KAg2MoF6 [Fm-3m]
functional: r2SCAN+U
cell volume per atom: 17.4 Å³/atom

NpRh2Si2 [Fmmm]
functional: PBE
cell volume per atom: 17.4 Å³/atom

NaAlTe2 [Pna2_1]
functional: HSEsol
cell volume per atom: 33.6 Å³/atom

Na5InO4 [Fmmm], no spin
functional: r2SCAN
cell volume per atom: 15.2 Å³/atom

Li2MgTi3O8 [R3m]
functional: r2SCAN
cell volume per atom: 10.4 Å³/atom

ReNF4 [I4]
functional: r2SCAN+rVV10
cell volume per atom: 13.4 Å³/atom

MoFeP [Pnma], no spin
functional: r2SCAN
cell volume per atom: 11.9 Å³/atom

Fe4Mo7N12 [P1]
functional: r2SCAN
cell volume per atom: 10.1 Å³/atom

Li3ZrPd4 [Im-3m]
functional: r2SCAN
cell volume per atom: 14.8 Å³/atom

ordered Hf0.375Zr0.625SiO4 [P2]
functional: r2SCAN
cell volume per atom: 10.9 Å³/atom

Cd3GaSb3 [C2221]
functional: r2SCAN+rVV10
cell volume per atom: 29.1 Å³/atom

NpAs (neptunium arsenide) [Fm-3m]
functional: r2SCAN
cell volume per atom: 26.1 Å³/atom
experiment: volume 24.67 Å³/atom (diffraction)

MoCl5 (molybdenum pentachloride) [C2/m]
functional: PBE
cell volume per atom: 33.1 Å³/atom

EuUO3 [Pnma]
functional: r2SCAN
cell volume per atom: 15.8 Å³/atom

TlScSe2 [R-3m]
functional: HSE06
cell volume per atom: 26.2 Å³/atom

CsCrBr3 [C2/c]
functional: PBE
cell volume per atom: 34.6 Å³/atom
experiment: CsCrBr3 (P63mc): volume 32.44 Å³/atom (diffraction)

ZnIn2S4 (zinc indium sulfide) [P6_3mc]
functional: PBE
cell volume per atom: 24.1 Å³/atom
experiment: volume 22.63 Å³/atom (diffraction)

LiCeNi4As4 [Pmma]
functional: r2SCAN
cell volume per atom: 15.9 Å³/atom

FeAlO2(OH)2 [Fdd2]
functional: r2SCAN+rVV10
cell volume per atom: 7.5 Å³/atom

Cs2Hg3I8 [Cm]
functional: PBE
cell volume per atom: 52.6 Å³/atom
experiment: volume 45.23 Å³/atom (294 K, diffraction)

Os3Te8 [R-3]
functional: r2SCAN
cell volume per atom: 25.0 Å³/atom

SrHgCl4 [I4_1/a]
functional: r2SCAN+rVV10
cell volume per atom: 27.1 Å³/atom

Ti2FeNi [Fm-3m]
functional: r2SCAN
cell volume per atom: 13.3 Å³/atom

Ni2Te [P4/nmm]
functional: PBE
cell volume per atom: 15.2 Å³/atom

MoO2(OH)2 [Fmm2]
functional: r2SCAN
cell volume per atom: 10.9 Å³/atom

Tl3PbF5 [P4/nmm]
functional: r2SCAN+rVV10
cell volume per atom: 18.8 Å³/atom

KNa2P [Pmmn]
functional: LAK
cell volume per atom: 27.3 Å³/atom

ZrSb [Cmcm]
functional: r2SCAN
cell volume per atom: 23.8 Å³/atom

LaI2 (lanthanum diiodide) [P-3m1]
functional: vdW-DF-cx
cell volume per atom: 38.2 Å³/atom
experiment: LaI2 (I4/mmm): volume 35.81 Å³/atom (diffraction)

KH2AsO4 [I-42d]
functional: HSE06
cell volume per atom: 13.2 Å³/atom

Li3SbS4 (lithium thioantimonate) [Pban]
functional: r2SCAN+rVV10
cell volume per atom: 20.8 Å³/atom

YCoIrGa2 [P4/nmm]
functional: PBE
cell volume per atom: 17.3 Å³/atom